Calculated properties

α-cesium chloride (space group Pm3̄m, No. 221) / r²SCAN+D4 / a-axis lattice constant 4.123 angstrom; vs lab value: a = 4.11 Å (CsCl type, 298 K)
sodium magnesium fluoride (space group Pnma, No. 62) / revTPSS / a-axis lattice constant 5.526 angstrom / b 7.705 angstrom / unit-cell edge length c 5.383 angstrom; vs lab value: a = 5.481, b = 7.633, c = 5.329 Å (4 K, diffraction, on the paper's own axes)
Na₂Ti₂As₂O (space group I4/mmm, No. 139) / LAK / a-axis lattice constant 4.101 angstrom / unit-cell edge length c 15.182 angstrom; vs lab value: a = 4.079, c = 15.316 Å (anti-K2NiF4 type, 280 K, powder neutron diffraction)
orthorhombic perovskite NaOsO₃ / RPBE / a-axis lattice constant 5.466 angstrom / b 7.704 angstrom / unit-cell edge length c 5.430 angstrom; vs lab value: a = 5.384, b = 7.58, c = 5.328 Å (synchrotron powder XRD, on the paper's own axes)
YNiC₂ (space group Amm2, No. 38) / vdW-DF-cx / a-axis lattice constant 3.557 angstrom / b 4.491 angstrom / unit-cell edge length c 5.963 angstrom; vs lab value: a = 3.572, b = 4.507, c = 6.032 Å (single crystal, 320 K, single-crystal X-ray diffraction, on the paper's own axes)
Ba₄Ag₃Ge₂₀ (space group Pm3̄n, No. 223) / PBE0 / a-axis lattice constant 10.886 angstrom; vs lab value: a = 10.847 Å (clathrate type I, 298 K)
cubic perovskite calcium zirconate / revTPSS / a-axis lattice constant 4.124 angstrom; vs lab value: a = 4.02 Å (diffraction)
Ru₂VSi (space group Fm3̄m, No. 225) / revPBE+D3 / a-axis lattice constant 5.840 angstrom
β-iron disilicide / MS2 / a-axis lattice constant 9.777 angstrom / b 7.685 angstrom / unit-cell edge length c 7.784 angstrom; vs lab value: a = 9.877, b = 7.814, c = 7.83 Å (beta, orthorhombic, Cmce setting, powder XRD, on the paper's own axes)
ErAu₂ (space group I4/mmm, No. 139) / HSE06 / a-axis lattice constant 3.688 angstrom / unit-cell edge length c 8.961 angstrom; vs lab value: a = 3.665, c = 8.932 Å (CaC2 type)
CsCl-type GdRh / vdW-DF2 / a-axis lattice constant 3.559 angstrom; vs lab value: a = 3.435 Å (diffraction)
312 MAX phase Ti₃GeC₂ / r2SCAN / a-axis lattice constant 3.090 angstrom / unit-cell edge length c 17.803 angstrom; vs lab value: a = 3.07, c = 17.76 Å